First-principles data

Ga2BPAs2 (Imm2), +1% biaxial strain in the (001) plane by r²SCAN+D3(BJ) → mean electron effective mass 0.30 electron masses
HfTa₂WO₁₀ (P4), at p = 10 GPa by AM05 → mean electron effective mass 1.82 electron masses
ordered MgSn₀.₅Si₀.₅N₂ (I-4) by DFT-PBEsol → mean electron effective mass 0.26 electron masses
CsRbCdFeH6 (P3m1), on the lattice of CsRbMgFeH6 by N12-SX → mean electron effective mass 1.07 electron masses
ordered BaZr₀.₅Ti₀.₅N₂ (P4mm) by DFT-PBEsol → mean electron effective mass 0.25 electron masses
CsRbSn₂O₃ (R-3m) by DFT (LDA) → mean electron effective mass 0.31 electron masses
ordered Rb₀.₅Li₀.₅HBrCl (P1) by vdW-DF-C09 → mean electron effective mass 0.40 electron masses
BaRa₂Ga₃Si₃H₃ (R3) by DFT-r2SCAN → mean electron effective mass 0.39 electron masses
C₄H₁₂Br₄FeP (F-43m), at p = 2 GPa by HISS (remark: doubtful) → mean electron effective mass 1.75 electron masses
GeTeF6 (R-3), at 10 GPa by DFT-r2SCAN → mean electron effective mass 0.87 electron masses
germanium(IV) sulfide (P4₂/nmc), at p = 3 GPa by rVV10 → mean electron effective mass 0.18 electron masses
Ba₄HfSn₂RuO₁₂ (R-3m) by DFT-PBEsol (remark: doubtful) → mean electron effective mass 4.06 electron masses
La₄Ti₃O₁₂ (R-3) by DFT-PBEsol → mean electron effective mass 1.60 electron masses
cadmium aluminum oxide (R3m) by WC → mean electron effective mass 0.33 electron masses
CsK₂I₃ (P-3m1) by TASK (remark: doubtful) → mean electron effective mass 0.62 electron masses
ordered Cd₀.₂₅Hg₀.₂₅Zn₀.₅Te (Pm) by DFT-HSE06 → mean electron effective mass 0.09 electron masses
C₈H₆N₂O₂S₄ (P-1), at p = 0.5 GPa by rVV10 (remark: doubtful: the cell isn't fully relaxed) → mean electron effective mass 0.85 electron masses
Al2SiO5 (Cmcm), on the lattice of Al2TiO5 by DFT-PBEsol → mean electron effective mass 0.37 electron masses
Rb3SbF6 (R3), -2% biaxial strain in the (0001) plane by DFT-r2SCAN → mean electron effective mass 1.88 electron masses
huanzalaite (magnesium tungsten oxide), +0.5% (001) biaxial strain by DFT-PBEsol → mean electron effective mass 2.17 electron masses
ordered KBr₀.₅I₀.₅ (P4/mmm) by DFT-r2SCAN → mean electron effective mass 0.37 electron masses
Ba₂BiTaO₆ (R-3), +1.2% [1-100]/[0001] shear strain by DFT (LDA) (remark: doubtful) → mean electron effective mass 0.47 electron masses
baddeleyite titania by mBEEF (remark: doubtful) → mean electron effective mass 2.25 electron masses [measured: TiO2 (anatase, I41/amd): electron mass = 1 m_e (single crystal)]
Na₂ZnBr₄ (Cmmm) by DFT-PBEsol → mean electron effective mass 0.37 electron masses
CI₃F (Pnma), in the CBr₃F lattice by PBEsol+D3(BJ) → mean electron effective mass 0.49 electron masses
Sr₂Te₃ (P-1) by DFT-r2SCAN → mean electron effective mass 0.22 electron masses
C₃H₉ClSi (P2₁/m), at p = 1 GPa by r²SCAN+rVV10 → mean electron effective mass 0.54 electron masses
Y₂NiZnO₆ (R-3) by DFT-PBEsol → mean electron effective mass 2.26 electron masses
ordered Mg₀.₂₅Hg₀.₂₅Cd₀.₅Te (R3m) by DFT-r2SCAN → mean electron effective mass 0.07 electron masses
2H-zinc(II) sulfide, +3% (11-20) biaxial strain by DFT-PBEsol → mean electron effective mass 0.16 electron masses [measured: unstrained ZnS (P63mc): electron mass = 0.28 m_e (experimental value quoted from Madelung's 1992 compilation)]
Ga₂SeTe₂ (Imm2), +0.75% [100] uniaxial strain by DFT-PBEsol (remark: doubtful) → mean electron effective mass 0.27 electron masses
Hf₃S₅Se (Cm), +0.75% [010]/[100] shear strain by HSE06+D3 (remark: doubtful) → mean electron effective mass 0.57 electron masses